Calculated properties

PBEsol gives SiGe (space group C2/c) an a of 7.840 Å, a b-axis length of 7.840 Å, a lattice constant c of 6.786 Å, a mass per unit volume of 3.927 g/cm^3, a mean nearest-neighbour distance of 2.376 Å and an interaxial angle β in the conventional cell of 125.2 deg.
revPBE+D3(BJ) predicts that Ga2TeSe (space group P-3m1) has a theoretical electronic band gap of 0.39 eV. As measured, GaTe0.5Se0.5 (alloy, monoclinic, C2/m) has a band gap of 1.8 eV (nanostructure, photoluminescence).